Calculated properties

Compound	Space group	System	Method	Remark	Result	expt.
BiRuAl2O6	R3	fixed BiRuFe2O6 cell	SCAN	-	magnetization M 0.0 μB/atom	-
Ga2AlAs2Sb	Imm2	uniaxial [100] strain of -1.5%	DFT (PBEsol)	without LO-TO splitting	top zone-centre optical mode 360 cm⁻¹	-
Sr2BiNbO6	P4/mmm	-	DFT (PBEsol)	without LO-TO splitting	top zone-centre optical mode 727 cm⁻¹	-
BaO6BrCl	Cc	(010) in-plane biaxial strain of +1.6%	DFT (PBEsol)	-	a-axis lattice constant 12.30 Å; b-axis lattice constant 7.888 Å; cell parameter along the c axis 8.541 Å; density ρ 3.612 g/cm3; mean nearest-neighbor separation 1.718 Å; shortest bond length from Ba to its first coordination sphere 2.756 Å	-
In2GaP2As	Imm2	-	revPBE+D3(BJ)	-	calculated minimum direct energy gap 0.505 eV	-
CsLiZnF4	P4/mmm	at 2 GPa	DFT (PBEsol)	-	electron band mass 0.52 m₀	-
Hg4S2SeTe	P3m1	ordering with P3m1 symmetry, 10% of pairs unlike	DFT (PBE)	-	calculated band gap E_g 0.0 eV	-
LaCrTeO6	P312	-	MACE-MPA-0 (machine-learned potential)	-	ΔE relative to the P-31c configuration 8.328 meV atom⁻¹	-
Pd3Fe	C2/m	-	DFT-LDA	-	electronic density of states near the Fermi level (within about 0.2 eV) 0.987 states/eV per atom; average v_F 3.141 10⁵ m/s; spin polarization around the Fermi energy -63.19 %; maximum local spin moment 3.232 Bohr magnetons	Pd3Fe (ordered AuCu3 type, Pm-3m): ordered moment 2.73 μB (for Fe)
half-Heusler TiNiSb	-	-	SevenNet-0 (machine-learned potential)	-	shear modulus (VRH average) 43.79 GPa; Young's modulus (Voigt–Reuss–Hill average) 118.6 GPa; c11 203.3 GPa; c12 101.8 GPa; c44 39.70 GPa; Poisson's ratio from the Hill-averaged bulk and shear moduli 0.354	-
MoSTe	R3m	-	HSE06@PBE	-	calculated band gap E_g 0.7 eV	-
ZrGeO4	P-4m2	at 3 GPa	DFT (PBEsol)	-	calculated minimum direct energy gap 1.147 eV	-
K2NaGaAs2	Ibam	-3% biaxial strain in the (001) plane, other dimensions held	DFT (PBEsol)	-	strain energy per atom 9.774 meV atom⁻¹; average in-plane stress (σ_xx + σ_yy)/2 (tensile > 0) -1.992 GPa	-
ScYO3	R32	-	DFT-LDA	-	calculated band gap E_g 4.2 eV	ScYO3 (phase not stated): band gap 5.8 eV (film, co-sputtered on Ge)
MnFePtNi9	Amm2	uniaxial [100] strain of +1.5%	DFT (PBEsol)	-	mean atomic volume 11 Å^3/atom	-
Sc2Pd3Al3	P-4m2	(001) in-plane biaxial strain of +2.25%	DFT (PBEsol)	-	electronic density of states near the Fermi level (within about 0.2 eV) 0.778 states/eV per atom; strain energy per atom 6.830 meV atom⁻¹; average in-plane stress (σ_xx + σ_yy)/2 (tensile > 0) 2.669 GPa	-
SiGeO4	I41md	uniaxial [001] strain of -1%	DFT (PBEsol)	-	mean atomic volume 9 Å^3/atom	-
TiW	R-3m	-	EAM (force field)	-	mean atomic volume 18 Å^3/atom	-
Re3Fe3Pt2	Amm2	uniaxial [001] strain of -3%	DFT (PBEsol)	-	a-axis lattice constant 4.252 Å; b-axis lattice constant 5.463 Å; cell parameter along the c axis 8.967 Å; density ρ 17.80 g/cm3; mean nearest-neighbor separation 2.512 Å; shortest bond length from Pt to its first coordination sphere 2.556 Å	-
α-SnO	P4/nmm	+3.6% biaxial strain in the (001) plane	PBE+D3(BJ)	-	minimum optical phonon frequency ω_min at the Γ point (imaginary modes negative) 100.5 cm⁻¹	-
W2Mo2S5Te3	Cm	(010)-plane biaxial strain: +1.5%, cell clamped out of plane	PBE+D3(BJ)	-	m_h* (harmonic average over directions) 1.206 m₀; strain energy per atom 3.261 meV atom⁻¹; average in-plane stress (σ_xx + σ_yy)/2 (tensile > 0) 1.754 GPa	-
gaspéite (nickel carbonate)	-	-	r2SCAN meta-GGA	doubtful	electron band mass 4.62 m₀	-
Zr2Mo2C3Si	P63mc	-3% [0001] uniaxial strain, lateral dimensions fixed	PET-MAD-S 1.6 (machine-learned potential)	-	strain energy per atom 10.53 meV atom⁻¹; applied uniaxial stress (σ > 0 for tension) -9.022 GPa	-
SnGeS2Se2	P3m1	-	rVV10	-	shear modulus (VRH average) 16.11 GPa; Young's modulus (Voigt–Reuss–Hill average) 42.14 GPa; c11 98.33 GPa; c12 37.83 GPa; c13 21.55 GPa; c33 31.36 GPa	-